{"formula": "HfI6V", "sg": "No. 12", "case": "biaxially strained by +0.75% in the (0001) plane", "xc": "CHGNet 0.3.0+D3(BJ) (machine-learned potential)", "volume per atom [Å^3/atom]": 34.2}
{"formula": "B1 CTa", "xc": "PET-OMat-S (machine-learned potential)", "volume per atom [Å^3/atom]": 11.2, "expt.": "volume 11.04 Å³/atom (diffraction)"}
{"formula": "MnP-type PW", "sg": "No. 62", "xc": "HSE06", "volume per atom [Å^3/atom]": 14.3, "expt.": "volume 14.39 Å³/atom (diffraction)"}
{"formula": "AsGa4N3", "sg": "No. 8", "xc": "HISS", "volume per atom [Å^3/atom]": 13.6}
{"formula": "Hf2PtS6", "sg": "No. 164", "xc": "r2SCAN+D3(BJ)", "volume per atom [Å^3/atom]": 21.1}
{"formula": "YZr2Cu", "sg": "P4mm", "xc": "MS-PBEl", "volume per atom [Å^3/atom]": 22.3}
{"formula": "CaF2", "sg": "No. 136", "xc": "MS-PBEl", "volume per atom [Å^3/atom]": 16.8, "expt.": "CaF2 (Fm-3m): volume 13.58 Å³/atom (diffraction)"}
{"formula": "Te", "sg": "No. 148", "xc": "PET-OMAD-S (machine-learned potential)", "volume per atom [Å^3/atom]": 32.9, "expt.": "Te (P3121): volume 34.00 Å³/atom (diffraction)"}
{"formula": "CoGe2Hf", "sg": "No. 129", "case": "biaxially strained by +1.5% in the (110) plane", "xc": "HSE06", "volume per atom [Å^3/atom]": 16.0}
{"formula": "F6FeFr", "sg": "No. 148", "xc": "HISS", "volume per atom [Å^3/atom]": 18.9}
{"formula": "AuIn2Ni3", "sg": "No. 191", "xc": "AM05", "volume per atom [Å^3/atom]": 16.3}
{"formula": "AgAlMgNi", "sg": "No. 216", "xc": "EAM (force field)", "volume per atom [Å^3/atom]": 17.1}
{"formula": "HfSnZr", "sg": "No. 129", "xc": "optB88-vdW", "volume per atom [Å^3/atom]": 22.7}
{"formula": "CuSn", "sg": "No. 191", "xc": "r2SCAN+rVV10", "volume per atom [Å^3/atom]": 18.9, "expt.": "CuSn (P63/mmc): volume 19.33 Å³/atom (diffraction)"}
{"formula": "Ba3Te6Ti2", "sg": "No. 139", "xc": "HSE06", "volume per atom [Å^3/atom]": 37.2}
{"formula": "PdPtZn10", "sg": "C2/m", "xc": "HSE06", "volume per atom [Å^3/atom]": 14.4}
{"formula": "InGaSbAs", "sg": "P4/nmm", "xc": "HSE06", "volume per atom [Å^3/atom]": 23.2}
{"formula": "Ir2ZnAl", "sg": "P4/mmm", "xc": "HISS+SOC", "volume per atom [Å^3/atom]": 13.3}
{"formula": "AgAuY2", "sg": "No. 225", "xc": "optPBE-vdW", "volume per atom [Å^3/atom]": 23.7}
{"formula": "Al2As4Sr3", "sg": "No. 15", "case": "biaxially strained by +1.5% in the (100) plane", "xc": "r2SCAN", "volume per atom [Å^3/atom]": 27.5}
{"formula": "V", "sg": "Im-3m", "case": "started as bcc", "xc": "PET-OMAD-S (machine-learned potential)", "volume per atom [Å^3/atom]": 12.9, "expt.": "volume 13.94 Å³/atom (diffraction)"}
{"formula": "AgPt4", "sg": "No. 166", "xc": "PET-OMat-S (machine-learned potential)", "volume per atom [Å^3/atom]": 15.9}
{"formula": "AlMgRh2", "sg": "No. 123", "xc": "PBEsol", "volume per atom [Å^3/atom]": 13.8}
{"formula": "PS2", "sg": "C2/m", "xc": "rVV10", "volume per atom [Å^3/atom]": 21.0}
{"formula": "IrRh2", "sg": "No. 164", "xc": "PBEsol", "volume per atom [Å^3/atom]": 13.7}
{"formula": "AlGa3N3P", "sg": "Cm", "xc": "HSE06", "volume per atom [Å^3/atom]": 13.2}
{"formula": "Al5AsSb4", "sg": "R3m", "xc": "HSE06", "volume per atom [Å^3/atom]": 28.0}
{"formula": "S2SnTe2Ti", "sg": "No. 156", "xc": "optPBE-vdW", "volume per atom [Å^3/atom]": 26.6}
{"formula": "CsGeSbI6", "sg": "P312", "case": "at 1 GPa", "xc": "r2SCAN", "volume per atom [Å^3/atom]": 45.6}
{"formula": "B6YZr2", "sg": "No. 191", "xc": "MACE-MPA-0 (machine-learned potential)", "volume per atom [Å^3/atom]": 10.9}
{"formula": "OSc2Ti6", "sg": "No. 164", "xc": "PBEsol", "volume per atom [Å^3/atom]": 16.5}
{"formula": "H6IrNaPb", "sg": "No. 156", "xc": "PET-OMAD-S (machine-learned potential)", "volume per atom [Å^3/atom]": 11.2}